With PBEsol+D3(BJ), we obtain for ordered MgS0.25Te0.75 (space group #8) a theoretical smallest direct gap of 1.944 eV.

Calculations on GeSn2 (space group #156) with DFT-PBEsol yield a density of states within about 0.4 eV of the Fermi level of 0.155 states/eV per atom.

With hybrid DFT (HSE06), we obtain for ordered Ba0.25Sr0.75O (space group #194) (remark: doubtful: it includes the strain energy of another functional's geometry) an energy of mixing from BaO and SrO in the P63/mmc structure of 31.36 meV/atom.

Calculations on Zn4MgS3Te2 (space group #160) with DFT (r2SCAN) yield a hole mass (harmonic mean over directions) of 0.418 m_e.

Calculations on Ga5AlN3P3 (space group #8) with BEEF-vdW yield a formation energy of -0.25 eV per atom.

With optB88-vdW, we obtain for Ti3Cu4Si2 (space group P-62m) a density of states within about 0.2 eV of the Fermi level of 0.514 states/eV per atom.

Calculations on Ta2Nb3TiC6 (tantalum niobium titanium carbide) (space group #156) with DFT (r2SCAN) yield a formation energy of -0.78 eV per atom.

Calculations on anatase-type ZrO2 (at 12 GPa) with SCAN yield a volume of 13.5 Å³ per atom. Experiment gives ZrO2 (P21/c) at ambient pressure a volume of 11.74 Å³/atom (diffraction).